formula, space group, functional, cell volume per atom [Å3/atom], experiment
rocksalt ScS, Fm-3m, r2SCAN, 17.7, volume 17.23 Å³/atom (diffraction)
OsSi₂, P4/mmm, r2SCAN, 14.6, -
Y₃Al₃Cr₂O₁₂, Ia-3d, r²SCAN+U, 11.2, -
Re₁₄RuOs, P-6m2, r2SCAN, 14.6, -
Sc₆ReRu₇Sn₂, R-3m, r2SCAN, 16.3, -
WAl₃, P6₃/mmc, r2SCAN, 15.0, -
MoSiN₄, R3m, r2SCAN, 8.6, -
Zr₃N₂, R-3m, PBEsol, 14.2, -